Calculated properties

formula; space group; system; theory; theoretical band gap [eV]; observed
(010)-oriented Al2GaP2As surface; Imm2, orthorhombic; 3.9 Å thick film; DFT-PBE; 1.88; -
4H-CdI2; P63mc; sheet, 2 layers; HSE06@PBE; 3.17; bulk CdI2 (P63mc): band gap = 3.47 eV (an indirect gap, at an unstated temperature, from the absorption edge)
BiSb; -; thin (11-20)-oriented layer, thickness ≈ 9 Å, As substituted for the outermost Sb; DFT-PBE; 0.24; -
ordered W0.5Mo0.5; -; thin (001)-oriented layer, ~13 Å thick ({110} of the parent cubic lattice), outermost Mo replaced by Nb; PBEsol+SOC; 0.00; -
Sn2Si4C3Ge3; Cm, monoclinic; -; PBEsol+D3(BJ); 0.00; -
(110)-oriented ordered Zr0.5Ti0.5Si2 surface; F222, orthorhombic; 8.6 Å thick film; DFT (r2SCAN); 0.00; -
Y8BiSb3S6; P-6m2; -; DFT (r2SCAN); 0.00; -
sinoite (Si2N2O); -; (010)-oriented surface, 5.5 Å thick film; HSE06@PBE; 4.09; -
H2P2ZrO6; P-3m1, trigonal; -; HSE06@PBE; 6.34; -
(100)-oriented ordered Ge0.5Sn0.5O2 surface; Cmmm, orthorhombic; 13.1 Å thick film; HSE06@PBE; 2.11; -
(11-20)-oriented ordered Ga0.5Al0.5As0.5Sb0.5 surface; R3m, rhombohedral; 8.4 Å thick film; DFT-PBE; 0.88; -
orthorhombic tridymite (SiO2); C222_1, orthorhombic; (110)-oriented surface, 4.4 Å thick film; hybrid DFT (HSE06); 7.27; bulk SiO2 (quartz, P3121): band gap = 9.0 eV (approximate)
(110)-oriented L10 NiFe surface; -; 5.2 Å thick film; DFT-PBEsol; 0.00; -
Te; -; (0001) film, about 14 Å thick, with S for the outermost Te; DFT-PBE; 0.00; -
epsilon-InSe; P-6m2, hexagonal; 2D sheet, 2-layer; HSEsol; 1.72; InSe (P-6m2): optical gap = 1.9 eV (film, 2 layers, 300 K, photoluminescence)
zinc-blende ZnSe; F-43m; -; DFT-PBE; 1.39; band gap = 2.6 eV (300 K)